| crystal | space group | case | method | result | observed |
|---|---|---|---|---|---|
| Sn<sub>5</sub>Ge<sub>3</sub>O<sub>8</sub> | I4mm | - | r2SCAN | strong optical absorption onset E<sub>onset</sub> at 10 μm⁻¹ 2.675 eV; optical reflectance for 589 nm light 25.30 %; index of refraction n for 589 nm light 3.024; imaginary refractive index (589 nm) 0.025; index of refraction n for 193 nm light 1.420; imaginary refractive index (193 nm) 1.494 | - |
| LiGeNO | Pmmn | on the lattice of LiSnNO | PBEsol | average nearest-neighbour interatomic distance 2.084 Å; mean distance d<sub>avg</sub> of the 6 nearest atoms from the Ge site 2.095 Å | - |
| Fe5PtNi6 | Immm | - | LDA (VWN) | net spin moment 1.42 μB per atom | - |
| Bi<sub>3</sub>O<sub>4</sub>At | P4/mmm | - | PBEsol | formation enthalpy -1.22 eV/atom | - |
| InGa3Te2Se2 | Cm | -2% uniaxial strain along [010] | rev-vdW-DF2 | strain energy 2.347 meV/atom; uniaxial tensile stress (negative in compression) -1.278 GPa | - |
| Hf<sub>2</sub>V<sub>2</sub>SiGe | Fmm2 | - | PBEsol | mean atomic volume 15.8 Å³ per atom | - |
| Pb<sub>2</sub>MoWO<sub>8</sub> | I-4 | at the lattice parameters of Ba<sub>2</sub>MoWO<sub>8</sub> | PBEsol | effective mass of electrons 1.09 m_0 | - |
| Mo<sub>2</sub>Re<sub>2</sub>SSe<sub>7</sub> | Cm | -1.6% strain applied along the [001] axis | r2SCAN+D3(BJ) | electronic DOS in a window of about ±0.4 eV centered on the Fermi energy 0.186 states/eV per atom; strain energy 2.464 meV/atom; uniaxial tensile stress (negative in compression) -2.475 GPa | - |
| Al<sub>7</sub>P<sub>2</sub>Bi<sub>3</sub>Sb<sub>2</sub> | Cm | - | PBEsol | mean atomic volume 27.4 Å³ per atom | - |
| HfNb<sub>2</sub>CrC<sub>4</sub> | C2/m | - | r2SCAN | computed VBM–CBM gap 0.00 eV | - |
| Ba2Ag4Sn3P | P-4m2 | +4.5% shear strain between [110] and [001] | PBEsol | computed VBM–CBM gap 0.00 eV | - |
| dicesium cerium hexachloride | #225 | - | r2SCAN | mean atomic volume 34.1 Å³ per atom | Cs2CeCl6 (P-3m1): volume = 32.48 Å³/atom (diffraction) |
| Sr<sub>3</sub>SnS | Pm-3m | - | vdW-DF2 | B<sub>0</sub> 29 GPa | - |
| ScICl | P1 | P1-ordered | rev-vdW-DF2 | volumetric mass density 4.032 g/cm3; average nearest-neighbour interatomic distance 2.683 Å; a-axis length 7.458 Å; b 7.566 Å; c lattice constant 7.822 Å | - |
| YCo<sub>2</sub>As<sub>2</sub> | I4/mmm | - | PBEsol | formation enthalpy -0.78 eV/atom | - |
| Al<sub>3</sub>Se<sub>2</sub> | R-3m | - | MACE-MPA-0 (machine-learned potential) | Voigt–Reuss–Hill shear modulus 23.04 GPa; E<sub>Hill</sub> 59.42 GPa; c<sub>11</sub> 77.97 GPa; c<sub>12</sub> 22.66 GPa; c<sub>13</sub> 34.67 GPa; c<sub>33</sub> 87.56 GPa | - |